Crystal & Space group & System & Functional & Remark & Result & measured \\
\hline
Mg8Ti4O7N5 & No. 12 & - & DFT-r2SCAN & - & formation enthalpy -2.46 eV atom⁻¹ & - \\
spinel MgRh2O4 & Fd-3m & - & DFT-r2SCAN & - & average volume per atom 11.1 Å³ per atom & volume = 11.08 Å³/atom (diffraction) \\
Cu2MnS2 & No. 5 & temperature: 300 & Boltzmann equation in r²SCAN & without scattering by spins & average κL at 300 K (BTE, r2SCAN) 1.17 W/m·K; lattice thermal conductivity along the least conductive direction at 300 K (BTE, r2SCAN) 0.93 W/m·K; κL,max/κL,min at 300 K (r2SCAN, BTE) 1.40 & - \\
KBeAs & No. 194 & (0001) facet & r²SCAN+rVV10 & - & specific surface energy 0.69 J m⁻² & - \\
Mg2CdV2O8 & No. 14 & - & DFT-r2SCAN & - & B0 64 GPa & - \\
La3Bi2Te3 & No. 129 & spin-orbit: if heavy & the bands' velocities (r²SCAN, with PBEsol's spin-orbit correction) & - & Drude plasma frequency from r2SCAN, SOC-corrected where applicable 3.82 eV & - \\
C-type gadolinium oxide & - & - & Boltzmann equation in r²SCAN & - & r2SCAN BTE coherent share of κ_lat at 300 K 8.00 %; r2SCAN Boltzmann-equation mean phonon linewidth relative to frequency at 300 K 1.50 % & - \\
Zn7O6S & No. 146 & - & DFT-r2SCAN & - & crystallographic density Dx 5.49 g/cc; energy relative to competing phases 43 meV/atom; E_coh per atom 3.66 eV atom⁻¹ & - \\